- CuFeSe2 (R-3m), started as C2/m: GGA-PBEsol volume 15.8 Å³ per atom; vs measured: CuFeSe2 (P-42c): volume = 21.12 Å³/atom (diffraction)
- SnSiO4 (P2): GGA-PBE volume 15.9 Å³ per atom
- LaY4N5 (R-3m), +1% equibiaxial strain in (0001): PET-MAD-S 1.6 (machine-learned potential) volume 15.6 Å³ per atom
- WMoS2Se2 (P-6m2), -0.5% biaxial strain in the (0001) plane: GFN1-xTB (tight binding) volume 18.0 Å³ per atom